Compound  Symmetry  Method  Result  measured
Ba2SrPb2O7  Cc  DD-r2SCANH with spin-orbit coupling  computed energy band gap 1.99 eV  -
orthorhombic Hg1 O2 Tl2  Pnnm  r2SCAN+rVV10  V/N 21.3 Å³/atom  -
orthorhombic Ga4 Pt1 Sc1  Cmcm  DFT (r2SCAN)  ρ 8.35 g/cm³; E_hull (compound itself excluded from the hull) 39 meV atom⁻¹; cohesive energy 4.12 eV per atom; total density of states (TDOS) at EF 0.26 per eV per atom  -
Li2BaSrH6  Fm-3m  hybrid DFT (HSE06)  computed energy band gap 3.06 eV  -
cubic CsK2Sb (potassium cesium antimonide)  Fm-3m  r2SCAN with spin-orbit coupling  split-off energy Δ0 at the VBM in r²SCAN 0.484 eV; VBM spin splitting (r2SCAN) 0.000 meV; Rashba parameter at the VBM (r2SCAN) 0.00 eV Å; conduction-band-edge spin splitting calculated with r²SCAN 0.000 meV; CBM Rashba splitting parameter calculated with r²SCAN 0.00 eV Å  -
rhombohedral Br3 Rh1 Te6  R-3c  r2SCAN+rVV10  ρ 5.96 g/cm³; E_hull (compound itself excluded from the hull) -45 meV atom⁻¹; cohesive energy 2.88 eV per atom  -
cubic As1 Rb3 Te4  I-43m  r2SCAN+rVV10  V/N 40.5 Å³/atom  -
monoclinic In1 K1 S4 Zr1  P21/m  DFT (PBE)  computed energy band gap 1.06 eV  -
orthorhombic InO(OH) (indium oxyhydroxide)  Pmn21  hybrid DFT (HSE06)  computed energy band gap 3.60 eV  optical gap 3.7 eV (at an unstated temperature, by diffuse reflectance, on a powder)
Na2Sr2NCl3  R-3m  DFT (r2SCAN)  enthalpy of formation -1.89 eV per atom  -
rhombohedral K1 O3 Os1  R-3  DFT (r2SCAN)  max. atomic moment 1.15 μ_B; Js 0.00 T  -
3C-silicon carbide  F-43m  HSE06, on the structure from r2SCAN  electronic contribution to the relative permittivity at the HSE06 level 6.39  electronic permittivity 6.52 (3C)
cubic Au1 I1 Rb2  Fm-3m  DFT (r2SCAN)  enthalpy of formation -0.98 eV per atom  -
Ba2ScOsO6  Fm-3m  hybrid DFT (HSE06)  V/N 13.5 Å³/atom  -
cubic ordered GaSb0.25As0.75  P-43m  DFT (PBE)  magnetization M 0.00 μB per atom  -
LiCaSb  Pnma  hybrid DFT (HSE06)  computed smallest direct gap 1.17 eV  -